First-principles data

[HSE06] YB3O6 [#72]: theoretical minimum direct energy gap = 7.20 eV
[HSE06] La4Ti3O12 [R-3]: theoretical minimum direct energy gap = 4.65 eV, calculated density = 6.37 g cm⁻³, E_compound − E_competing phases = 28 meV/atom [measured: optical gap = 3.9 eV (at an unstated temperature, from a diffuse-reflectance Tauc plot, on a powder)]
[HSE06] GaAl5O9 (gallium aluminum oxide) [#158]: theoretical minimum direct energy gap = 7.25 eV, theoretical band gap including spin-orbit coupling = 7.21 eV
[HSE06] Ba2SrCaCl8 (barium strontium calcium chloride) [#139]: theoretical minimum direct energy gap = 6.26 eV
[HSE06] KSbF6 [#206]: theoretical minimum direct energy gap = 7.86 eV
[HSE06] BaWS4 (barium tungsten sulfide) [#62]: theoretical minimum direct energy gap = 2.47 eV
[HSE06] CaTa2O6 (calcium tantalum oxide) [#60]: theoretical minimum direct energy gap = 6.08 eV, theoretical band gap including spin-orbit coupling = 6.02 eV, calculated density = 7.23 g cm⁻³, E_compound − E_competing phases = 20 meV/atom [measured: CaTa2O6 (phase not stated): band gap = 4.0 eV]
[r2SCAN] CuTaF6 (copper tantalum fluoride) [#148]: theoretical minimum direct energy gap = 1.38 eV
[HSE06] CsC6O3NH4 [#14]: theoretical minimum direct energy gap = 3.83 eV, theoretical band gap including spin-orbit coupling = 3.83 eV
[HSE06] Mg4LiS4Cl [#139]: theoretical minimum direct energy gap = 4.42 eV
[HSE06] AlCuSeS [#24]: theoretical minimum direct energy gap = 2.66 eV, theoretical band gap including spin-orbit coupling = 2.64 eV
[HSE06] MgSi2O5 [#13]: theoretical minimum direct energy gap = 6.89 eV
[HSE06] Ba2GeO4 [#12]: theoretical minimum direct energy gap = 5.66 eV
[HSE06] Mg3W2N6 (magnesium tungsten nitride) [#12]: theoretical minimum direct energy gap = 2.08 eV
[r2SCAN+U] Co3O6H2 [#62]: theoretical minimum direct energy gap = 0.78 eV
[HSE06] LiKSiB3 [#166]: theoretical minimum direct energy gap = 2.02 eV
[HSE06] Na3Pr2YO6 (sodium praseodymium yttrium oxide) [#15] (remark: 4f levels left out): theoretical minimum direct energy gap = 5.51 eV
[HSE06] Mo2W3Mg4N10H2 [#63]: theoretical minimum direct energy gap = 1.71 eV, theoretical band gap including spin-orbit coupling = 1.52 eV
[HSE06] KAlTe2 (potassium aluminum telluride) [#15]: theoretical minimum direct energy gap = 2.84 eV, theoretical band gap including spin-orbit coupling = 2.77 eV
[HSE06] NaBa2Sr2SiS4 [P-4]: theoretical minimum direct energy gap = 2.05 eV, theoretical band gap including spin-orbit coupling = 1.47 eV
[HSE06+D3] CaIn(OH)S2 [P-3m1]: theoretical minimum direct energy gap = 2.92 eV, calculated density = 3.83 g cm⁻³
[HSEsol] La2O2Te [#139]: theoretical minimum direct energy gap = 3.02 eV, theoretical band gap including spin-orbit coupling = 2.54 eV, calculated density = 6.71 g cm⁻³, E_compound − E_competing phases = -220 meV/atom
[HSE06] half-Heusler SnAuSc: theoretical minimum direct energy gap = 1.68 eV, theoretical band gap including spin-orbit coupling = 0.16 eV
[HSE06] PtGaSe (platinum gallium selenide) [#14]: theoretical minimum direct energy gap = 0.91 eV